We ran MEAM (force field) on MnNi2Co3 (space group #12) and found that its volume is 11 Å³/atom.
When Sr2LaMn2O7 (space group I4mm) (spins alternating (100) planes) is calculated with SOGGA11 (remark: doubtful: it includes the strain energy of another functional's geometry), the energy relative to the ferromagnetic start is 36.76 meV per Mn atom.
When Mn4N (tetramanganese nitride) (space group #221) (-1.5% biaxial strain in the (110) plane) is calculated with PBEsol (remark: doubtful), the density of states within about 0.2 eV of the Fermi level is 0.920 states/eV per atom, the spin polarisation near the Fermi level is 59.30 %, the largest spin moment on one atom is 2.956 μB, the magnetocrystalline anisotropy (positive for an easy axis) is 0.014 meV/atom, the magnetocrystalline anisotropy per volume (positive for an easy axis) is 0.225 MJ/m³ and the orbital moment of the most magnetic element is 0.020 μB. Measurements on Mn4N (Pm-3m) find a magnetic anisotropy constant of 0.11 MJ/m³ (uniaxial, perpendicular easy axis, 10 nm epitaxial film on SrTiO3). Measurements on unstrained Mn4N (perovskite type, Pm-3m) find an ordered moment of 0.9 μB (for Mn, Mn(f) site, antiparallel to Mn(e)).
When HfRuFeGe (space group #216) is calculated with MACE-MPA-0 (machine-learned potential) (remark: without LO-TO splitting), the highest zone-center phonon is 210 cm-1.
When MgSn2Se2Te (space group Fmm2) is calculated with r2SCAN (remark: doubtful: it includes the strain energy of another functional's geometry), the formation energy is -0.6 eV/atom.
We ran LDA on YMnNiGe2 (space group I-4m2) and found that its density of states within about 0.2 eV of the Fermi level is 1.019 states/eV per atom, its spin polarisation near the Fermi level is -7.04 % and its largest spin moment on one atom is 2.006 μB.
We ran PET-OMAD-S (machine-learned potential) on Cu5Zn4Pb (space group #123) and found that its bulk modulus is 100 GPa.
We ran HSE06 on ordered Si0.5Ge0.5 (space group #186) and found that its calculated smallest direct gap is 1.468 eV, its shear modulus (Hill average) is 64.41 GPa, its Young's modulus (Hill average) is 154.4 GPa, its elastic constant C11 is 179.5 GPa, its elastic constant C12 is 45.59 GPa and its elastic constant C13 is 29.95 GPa.
We ran PBEsol+SOC on Mg2GdCu (space group #139) and found that its density of states within about 0.4 eV of the Fermi level is 0.979 states/eV per atom, its largest spin moment on one atom is 6.865 μB and its largest orbital moment on one atom, in size is 0.080 μB.
We ran r²SCAN+rVV10 on CeNiSi (space group P63/mmc) and found that its volume is 18 Å³/atom.
When SrRuTeO6 (space group #149) is calculated with PBEsol, the volume is 14 Å³/atom.
When Ba5V5O14 (space group P-3m1) (+1% biaxial strain in the (0001) plane) is calculated with PET-OMat-S (machine-learned potential), the volume is 15 Å³/atom.
When MgCdZn3Se5 (space group Imm2) is calculated with PET-MAD-S 1.6 (machine-learned potential), the formation energy is -1.0 eV/atom.
When InSbSe2 (space group #123) is calculated with r2SCAN (remark: doubtful: the cell is unstable against strain in DFT), the bulk modulus is 60 GPa.
When In3VO7 (space group R3m) (+1% biaxial strain in the (0001) plane) is calculated with PET-MAD-S 1.6+D3(BJ) (machine-learned potential), the energy relative to the unstrained cell is 0.635 meV/atom and the mean in-plane stress, positive in tension is 0.700 GPa.
When SrSnO3 (strontium stannate) (space group #74) (+1% biaxial strain in the (100) plane) is calculated with SevenNet-l3i5 (machine-learned potential), the volume is 14 Å³/atom. In experiments on unstrained SrSnO3 (Pnma), the volume is 13.13 Å³/atom (diffraction).